Computed values

Formula, Symmetry, Functional, Theoretical electronic band gap [eV], expt.
WSi3C4, P3m1, rSCAN, 0.0, -
silver indium telluride, I-42d, HSE06@PBE, 0.9, band gap = 1.04 eV
ordered Rb0.75K0.25I, Pm-3m, PBE0@PBE, 5.6, -
dolomite-type MgB2SnO6, -, HSE06@PBE, 5.8, -